Computed values

- Nb3Pd [Pm-3n, no. 223]: BEEF-vdW atomic volume 17.6 Å³ per atom
- PdHgF6 [R-3]: PBEsol+U atomic volume 13.9 Å³ per atom
- Al2B3N5 [I-4m2, no. 119], at 5 GPa: HSE atomic volume 7.4 Å³ per atom
- Sr2Pd2Mn2SiGe3 [C2, no. 5]: r²SCAN atomic volume 19.6 Å³ per atom
- Cs2Ag2HfSe2S2 [C2, no. 5]: MACE-MPA-0 (machine-learned potential) atomic volume 32.0 Å³ per atom
- Ag2PS3 (silver hexathiohypodiphosphate) [Imm2, no. 44]: optB88-vdW atomic volume 21.8 Å³ per atom; vs experimental value: Ag2PS3 (P212121): volume 20.21 Å³/atom (diffraction)
- ZrNb5N6 [R32, no. 155]: OFR2 atomic volume 11.0 Å³ per atom
- Cu2ZnSiS2Te2 [C2], +1.5% biaxial strain in the (001) plane: SCAN+rVV10 atomic volume 21.8 Å³ per atom
- Li2Mg2TlGaO6 [C2]: HSE atomic volume 9.8 Å³ per atom
- LaCo2Si [R-3m, no. 166]: HSE atomic volume 16.8 Å³ per atom
- MgPt3O8 [R-3m, no. 166]: HSE06+D3(BJ) atomic volume 11.4 Å³ per atom
- CrTiSi2C4 [P3m1, no. 156]: HSE atomic volume 11.2 Å³ per atom
- ScInGa2N4 [C2/m, no. 12]: PET-OMat-S (machine-learned potential) atomic volume 11.0 Å³ per atom
- zinc-blende indium antimonide [F-43m, no. 216], at 2 GPa: r²SCAN atomic volume 33.8 Å³ per atom; vs experimental value: InSb (F-43m) at ambient pressure: volume 34.12 Å³/atom (diffraction)
- RhCu2Al4 [Cmmm, no. 65]: GGA-PBEsol atomic volume 14.2 Å³ per atom
- BS (boron monosulfide) [Fmm2, no. 42]: r2SCAN+D3(BJ) atomic volume 13.7 Å³ per atom
- Ga3Al2PAs4 [R3m, no. 160], -2.4% uniaxial strain along [11-20]: PET-OMat-S+D3(BJ) (machine-learned potential) atomic volume 22.0 Å³ per atom
- ScZn2Ge [P4/mmm]: r²SCAN atomic volume 16.3 Å³ per atom
- YHfGe [P4/nmm, no. 129]: WC atomic volume 22.2 Å³ per atom
- CsRbV2P4 [F-43m]: optB88-vdW atomic volume 32.8 Å³ per atom
- TiNb2Si2 [P4/mbm]: GGA-PBEsol atomic volume 15.3 Å³ per atom
- Y2Co2RhSn [C2/m, no. 12]: PET-OMat-S (machine-learned potential) atomic volume 18.0 Å³ per atom
- Ta3Ga4 [Immm, no. 71]: HSE atomic volume 16.2 Å³ per atom
- GaGeSb [P-3m1, no. 164]: HSE atomic volume 27.1 Å³ per atom
- ZnS (zinc sulfide) [P3m1, no. 156], +1% biaxial strain in the (10-10) plane: PET-MAD-S 1.6 (machine-learned potential) atomic volume 19.8 Å³ per atom; vs experimental value: unstrained ZnS (4-layer polytype, P63mc): volume 19.81 Å³/atom (diffraction)
- Pt2AuZn3 [P4/mmm, no. 123], at 1.5 GPa: OFR2 atomic volume 14.4 Å³ per atom
- Hf2V3Pt [R-3m, no. 166]: HSE atomic volume 16.2 Å³ per atom
- RbKPdBr4 [Pmmm, no. 47]: PET-MAD-S 1.6 (machine-learned potential) atomic volume 35.8 Å³ per atom
- wurtzite aluminum nitride, -0.75% biaxial strain in the (11-20) plane: r²SCAN atomic volume 10.3 Å³ per atom; vs experimental value: unstrained AlN (P63mc): volume 10.43 Å³/atom (diffraction)
- Zn2GeO4 (zinc germanate) [I-42m, no. 121]: HSE atomic volume 13.3 Å³ per atom; vs experimental value: Zn2GeO4 (R-3): volume 13.41 Å³/atom (diffraction)
- Ti3S [R-3c, no. 167]: MACE-MPA-0 (machine-learned potential) atomic volume 16.8 Å³ per atom
- MgZn3Zr4Rh4 [I4mm, no. 107], -0.8% uniaxial strain along [001]: HSE atomic volume 16.6 Å³ per atom